{"compound": "monoclinic V2CoO6", "space_group": "C2/c", "method": "r2SCAN+U", "volume [Å³ per atom]": 10, "lab value": "V2CoO6 (C2): volume 11.12 Å³/atom (diffraction)"}
{"compound": "tetragonal CoThB4", "space_group": "P4/mmm", "method": "r²SCAN", "volume [Å³ per atom]": 11}
{"compound": "TiCrB3", "space_group": "Cmcm", "method": "PBE", "volume [Å³ per atom]": 8}
{"compound": "cubic Ir2NiHf", "space_group": "Fm-3m", "method": "r²SCAN", "volume [Å³ per atom]": 15}
{"compound": "monoclinic MnBa2SiO6", "space_group": "P2_1/m", "method": "r2SCAN+U", "volume [Å³ per atom]": 14}
{"compound": "triclinic LiKP2S6", "space_group": "P1", "method": "r2SCAN+rVV10", "volume [Å³ per atom]": 23}
{"compound": "rhombohedral YOF", "space_group": "R-3m", "system": "NM calculation", "method": "HSE06+D3", "volume [Å³ per atom]": 13}
{"compound": "tetragonal GaIrGe", "space_group": "P4/nmm", "system": "NM calculation", "method": "r²SCAN", "volume [Å³ per atom]": 16}
{"compound": "rhombohedral CoAlB2O6", "space_group": "R-3", "method": "r²SCAN", "volume [Å³ per atom]": 8}
{"compound": "tetragonal PtTl2I6", "space_group": "P4/mnc", "method": "r2SCAN+rVV10", "volume [Å³ per atom]": 36}
{"compound": "hexagonal PbIn5Ba5", "space_group": "P-6m2", "method": "r²SCAN", "volume [Å³ per atom]": 37}
{"compound": "monoclinic ZnBaOTe", "space_group": "P2_1/m", "method": "HSEsol", "volume [Å³ per atom]": 27}
{"compound": "hexagonal NbTiB4", "space_group": "P6/mmm", "method": "r²SCAN", "volume [Å³ per atom]": 9}
{"compound": "orthorhombic MnCdCl4", "space_group": "Fdd2", "method": "r2SCAN+U", "volume [Å³ per atom]": 24}
{"compound": "rhombohedral MgCN2", "space_group": "R-3m", "method": "PBE", "volume [Å³ per atom]": 11}
{"compound": "rhombohedral Ag3GeS3", "space_group": "R-3", "method": "PBE", "volume [Å³ per atom]": 27}